Simulation summary

crystal  symmetry  system  method  remark  formation energy [eV/atom]  expt.
Mn3Al3SiGe2  Amm2  -  DFT (LDA)  doubtful: it includes the strain energy of another functional's geometry  -0.31  -
TaMoFe4  P-3m1  -  DFT-PBEsol  doubtful  -0.16  -
ZnFe2CrO6  R3  -  DFT-PBEsol  -  -1.51  -
HfAuF6  Fm-3m  -  PET-MAD-S 1.6 (machine-learned potential)  -  -2.76  -
CaMg2Hf9N3  P-3m1  -  DFT-PBEsol  -  -0.63  -
W2AlC  P63/mmc  -  DFT-r2SCAN  -  0.01  -
Ni2PdCuIn8  P422  -  rVV10  doubtful: it includes the strain energy of another functional's geometry  -0.11  -
PdAgSn4  P4/mmm  -  SCAN+rVV10  -  -0.15  -
Mg3SnSeTe3  R3m  -  DFT-PBEsol  -  -0.75  -
Si2H6O2S  Cmcm  -  r2SCAN+D3(BJ)  -  -0.26  -
CoPdZrSi2  F222  ordered, space group F222  DFT-PBEsol  -  -0.84  -
Ba6MgAg  I4/mmm  -  DFT-r2SCAN  -  -0.04  -
CoPtNi2  I-4m2  -  DFT-PBEsol  -  -0.06  -
K2AgCoCl6  P-3m1  -  WC  doubtful: it includes the strain energy of another functional's geometry  -1.16  -
ThSi2-type yttrium disilicide  I41/amd  -  DFT-HSE06  -  -0.57  -
D03 Fe3Ga  Fm-3m  -  RPA@PBEsol  doubtful: it includes the strain energy of another functional's geometry  -0.11  -
FeNi5Al  P4/mmm  -  PET-OMat-S (machine-learned potential)  not the ground state  -0.07  -
Ti2Ag  I4/mmm  -  DFT-r2SCAN  -  -0.06  formation enthalpy -6.901 kJ/mol (powder, direct synthesis calorimetry)
In2AlTe4  I-4  -  DFT-r2SCAN  -  -0.42  -
La2Y2In2O  I4/mmm  -  DFT-r2SCAN  -  -1.37  -
C14H12N2S4  P-1  -  N12  doubtful: it includes the strain energy of another functional's geometry  0.00  -
ZrPtGe2  P4/nmm  -  DFT-HSE06  doubtful: it includes the strain energy of another functional's geometry  -0.73  -
Ti6InSn  Pm-3  -  SevenNet-l3i5 (machine-learned potential)  -  -0.27  -
Sr2CaI6  C2/m  -  DFT (LDA)  doubtful: it includes the strain energy of another functional's geometry  -2.02  -